* Al3As2Sb (Cmcm): r²SCAN calculated density 4.913 g/cc, average nearest-neighbor distance 2.619 Å, unit-cell parameter a 11.69 Å, unit-cell parameter b 6.729 Å, length of lattice vector c 6.059 Å, mean As–neighbor distance (6 nearest neighbors) 2.657 Å
* nickel carbide Ni3C (P6322), (11-20) surface, 11.3 Å thick film: r²SCAN+rVV10 average DOS within approximately ±0.2 eV of the Fermi level 0.662 states/eV per atom
* palladium silicide Pd2Si (P-62m), Re incorporated on the Si sublattice (ReSi) (site 2 of 2), 5.56% Re-doped: GGA-PBEsol average DOS within approximately ±0.4 eV of the Fermi level 0.263 states/eV per atom
* Ca3RuFe2O9 (P-3m1): r²SCAN+rVV10 atomic volume 11.0 Å³/atom
* β-Co(111), 8.0 Å thick film: r²SCAN magnetic moment per atom 1.79 μ_B/atom
* ClSbSe (P3m1), atomically thin sheet, 1-layer: PET-MAD-S 1.6+D3(BJ) (machine-learned potential) cleavage energy 0.29 J/m^2
* vanadium molybdenum nitride V3Mo5N8 (P2/m), neutral N vacancy (Vac_N) (site 2 of 4), supercell size: 32 atoms: HSE average DOS within approximately ±0.4 eV of the Fermi level 0.289 states/eV per atom
* Zr-Ni-Ga compound ZrNi2Ga, (110) slab, t ≈ 8 Å, outermost Ga atoms replaced with Ge: HSE calculated electronic band gap 0.00 eV
* kotulskite (PdTe): GGA-PBEsol atomic volume 20.9 Å³/atom; vs expt.: volume = 21.17 Å³/atom (diffraction)
* Co-Ni-Al compound Co5Ni2Al7 (C2/m): WC average DOS within approximately ±0.4 eV of the Fermi level 0.555 states/eV per atom, electron spin polarization in an energy window around EF 5.46 %, maximum site-projected spin moment 0.338 Bohr magnetons
* tantalum tungsten sulfide TaW2S6 (Cm), atomically thin sheet, 2 layers thick: r²SCAN+rVV10+SOC average DOS within approximately ±0.2 eV of the Fermi level 0.263 states/eV per atom
* BaSr2Lu4O9 (R32): SevenNet-l3i5 (machine-learned potential) atomic volume 15.8 Å³/atom
* GeO4Ti (Cm), neutral Ti self-interstitial (Ti_i), supercell size: 36 atoms: r²SCAN maximum host-atom displacement 0.592 Å
* ZrAuGa (Pnma), (110) surface, 6.9 Å film: r²SCAN average DOS within approximately ±0.2 eV of the Fermi level 0.567 states/eV per atom
* tantalum niobium nitride Ta7NbN8 (C2), O incorporated on the N sublattice (ON) (site 4 of 4), substitution level 1/24: MACE-MPA-0 (machine-learned potential) substitutional energy -0.27 eV
* Ru-Sn-Pb compound RuSn5Pb3 (P-62m): r²SCAN atomic volume 26.5 Å³/atom
* Y-Co compound Y3Co (Pnma), (001) surface, 15.4 Å thick film: GGA-PBEsol specific surface energy 1.24 J/m^2
* antifluorite GeMg2 (Fm-3m), Te incorporated on the Mg sublattice (TeMg), substitution level 1/32: BLYP calculated largest eigenvalue gap in the neighborhood of the Fermi level 0.392 eV, calculated energy gap between occupied and unoccupied states 0.392 eV; vs expt.: undoped GeMg2 (Fm-3m): band gap = 0.57 eV
* ε-FeSi (P213), P incorporated on the Si sublattice (PSi), substitution level 1/16: GGA-PBEsol total spin magnetic moment of the cell 1 Bohr magnetons, maximum site-projected spin moment 0.091 Bohr magnetons
* Co-Pt-Ni-Al compound CoPtNi2Al2 (P4mm), (110) surface, 6.0 Å thick film: HSE calculated electronic band gap 0.00 eV
* ScNbSi (I4/mmm), (100) surface, 5.7 Å film: GGA-PBEsol vacuum work function 3.91 eV
* KTaO3 (Pm-3m): r²SCAN+D3(BJ) calculated largest eigenvalue gap in the neighborhood of the Fermi level 2.625 eV, calculated energy gap between occupied and unoccupied states 2.625 eV; vs expt.: band gap = 3.6 eV (n-type)
* Ca-Pt-Cu compound Ca2Pt3Cu (R-3m), neutral antisite Ca on the Pt sublattice (CaPt), supercell size: 24 atoms: r²SCAN+SOC average DOS within approximately ±0.4 eV of the Fermi level 0.417 states/eV per atom
* ScNiCu (Cmcm), (100) surface, 5.9 Å film: DFT-LDA vacuum work function 3.83 eV
* thallium indium bismuth bromide Tl2InBiBr6 (R3), Cl incorporated on the Br sublattice (ClBr) (site 2 of 2), substitution level 1/18: GGA-PBEsol calculated largest eigenvalue gap in the neighborhood of the Fermi level 1.368 eV, calculated energy gap between occupied and unoccupied states 1.368 eV
* HfZrRuCo (F-43m), (110) surface, 9.0 Å film: DFT-LDA average DOS within approximately ±0.2 eV of the Fermi level 0.646 states/eV per atom, maximum site-projected spin moment 0.003 Bohr magnetons
* AgAsCu2S4 (Pmn21): MS-PBEl (remark: doubtful) hole effective mass mh* harmonically averaged over directions 0.382 m_0
* Cs2GeSb2 (C2/c), Pb incorporated on the Ge sublattice (PbGe), substitution level 1/6: HSE calculated largest eigenvalue gap in the neighborhood of the Fermi level 0.856 eV, calculated energy gap between occupied and unoccupied states 0.856 eV
* WMo2SSe5 (Cm), sheet, 1 layer: PET-OMAD-S+D3(BJ) (machine-learned potential) cleavage energy 0.88 J/m^2
* Nb3WRh4Ni8 (I4/mmm): MACE-MPA-0 (machine-learned potential) polycrystalline transverse sound velocity 3.290 km s⁻¹, ΘD (elastic) 462.9 K
* francium rubidium bromide Fr4RbBr5 (Immm), (100) surface, 10.2 Å thick film: HSE specific surface energy 0.16 J/m^2
* Ca-Y-Pd-Al compound CaYPd4Al2 (P-6m2), (11-20) surface, 10.8 Å thick film: HSE average DOS within approximately ±0.2 eV of the Fermi level 0.437 states/eV per atom